As2 Cu4 Sc1 (space group P42/mnm, no. 136) by PET-OMat-S (machine-learned potential) => bulk modulus 110 GPa
Hf2 S10 Sn2 Zr1 (space group P-3m1, no. 164) by PET-OMAD-S (machine-learned potential) (remark: doubtful: it includes the strain energy of another functional's geometry) => formation energy -1.13 eV/atom
Y5ScAl2O2 (space group Amm2) by MACE-MPA-0 (machine-learned potential) => volume 20.8 Å³/atom
Al3 Cu1 Ni1 Pd1 Zr3 (space group P-6, no. 174) by HSE => formation energy -0.68 eV/atom
Li2Ga2S3Te (space group C2) by r²SCAN => volume 22.2 Å³/atom
MnWC2 (space group P63/mmc) by GGA-PBEsol => density 11.89 g/cm³, mean distance to the nearest neighbour 2.076 Å, lattice constant a 2.818 Å, lattice constant c 10.67 Å, mean distance from the C site to its 6 nearest neighbours 2.105 Å
Hg5PbS3Se3 (space group P3m1) by HSE => calculated smallest direct gap 0.532 eV
BaAu3Ni2 (space group P6/mmm) by GGA-PBEsol => formation energy -0.26 eV/atom
B8 BaO, at 16 GPa by r²SCAN => volume 17.6 Å³/atom
ordered Hf0.5Zr0.5O2 (space group P-4m2, no. 115), +1.2% biaxial strain in the (001) plane by GGA-PBEsol => strain normal to the (001) plane -0.471 %
O1-NiO2, -1.6% uniaxial strain along [1-100] by HSE06+D3 => calculated band gap 2.69 eV
K1 Ni2 Te2 (space group I4/mmm, no. 139) by vdW-DF3-opt1 => volume 23.1 Å³/atom
Au4 Mg3 Ta1 (space group P4/mmm, no. 123), on the lattice of Mg3HfAu4 by MACE-MPA-0 (machine-learned potential) => shear modulus (Hill average) 24.34 GPa, Young's modulus (Hill average) 65.76 GPa, elastic constant C11 78.56 GPa, elastic constant C12 69.73 GPa, elastic constant C13 67.36 GPa, elastic constant C33 102.2 GPa
Ba3V2O7 (space group I4/mmm), spins alternating (110) planes by r²SCAN => density 6.312 g/cm³, mean distance to the nearest neighbour 2.157 Å
C14H14N4O4 (space group P-1, no. 2), +1.5% biaxial strain in the (100) plane by DD-PBE0 => calculated smallest direct gap 4.938 eV
CsRb2Ag3As2 (space group R-3m), -1.5% biaxial strain in the (0001) plane by DD-RSH-CAM => calculated band gap 2.17 eV
As2 Mg1 O6 (space group P-31m, no. 162) by GGA-PBEsol => bulk modulus 144 GPa
Nb1 Sb1 Ti1 (space group Pnma, no. 62) by HSEsol+SOC => volume 18.5 Å³/atom
Cu4 In3 Mn1 (space group P3m1, no. 156) by GGA-PBEsol => volume 16.5 Å³/atom
As2 Mn1 Pt1 Sr1 (space group F222, no. 22) by MACE-MPA-0 (machine-learned potential) => volume 21.0 Å³/atom
Ca2 Mg1 O3 (space group P-3m1, no. 164) by r²SCAN => elastic constant C13 68.51 GPa, elastic constant C33 263.8 GPa, elastic constant C44 89.85 GPa, Poisson's ratio (Hill average) 0.236, longitudinal speed of sound in a polycrystal 8.360 km/s, transverse speed of sound in a polycrystal 4.916 km/s
As1 Ge1 Se1 (space group Pnna, no. 52), +4.5% uniaxial strain along [100] by HSE06+D3(BJ) => calculated smallest direct gap 2.250 eV
Hf1 N2 W1 (space group P-6, no. 174) by MACE-MPA-0 (machine-learned potential) => volume 11.5 Å³/atom
Ni6AgAu (space group P4/mmm), no spin by r²SCAN => density of states within about 0.2 eV of the Fermi level 2.228 states/eV per atom, energy relative to the ferromagnetic start 84.90 meV per Ni atom
ScBN2 (space group P3m1) by GGA-PBEsol (remark: without LO-TO splitting) => highest zone-center phonon frequency 1064 cm-1
ordered GeTe0.5S1.5 (space group C2, no. 5), +0.5% uniaxial strain along [010] by WC => mean electron effective mass 0.86 m_e
As1 Ga1 In4 Sb4 (space group Imm2, no. 44), +1.6% biaxial strain in the (001) plane by r²SCAN => lattice constant a 4.597 Å, lattice constant b 4.597 Å, lattice constant c 31.29 Å, density 5.480 g/cm³, mean distance to the nearest neighbour 2.757 Å, shortest distance from As to its first shell of neighbours 2.706 Å
Fe1 In5 Ru4 (space group P4/mmm, no. 123), at 7.5 GPa by GGA-PBEsol => change in volume -4.009 %
ZnTe (space group Pnma) by PET-OMAD-S+D3(BJ) (machine-learned potential) (remark: doubtful: it relaxed to a cell whose proportions differ from the given one's by over 8%) => volume 26.0 Å³/atom; vs experimental value: ZnTe (F-43m): volume 28.22 Å³/atom (diffraction)
TiRuIr2 (space group P4/mmm) by GGA-PBEsol => bulk modulus 310 GPa
Fe1 O3 Y1 (space group R-3c, no. 167) by r²SCAN => density 5.631 g/cm³, mean distance to the nearest neighbour 2.040 Å, lattice constant a 5.504 Å, lattice constant c 13.00 Å, mean distance from the Y site to its 3 nearest neighbours 2.203 Å; vs experimental value: Fe1 O3 Y1 (perovskite, Pnma): density 5.667 g/cm³ (from unit-cell volume)
ordered ZnSe0.2Te0.8 (space group I-4, no. 82) by Stillinger-Weber (force field) (remark: without LO-TO splitting) => highest zone-center phonon frequency 304 cm-1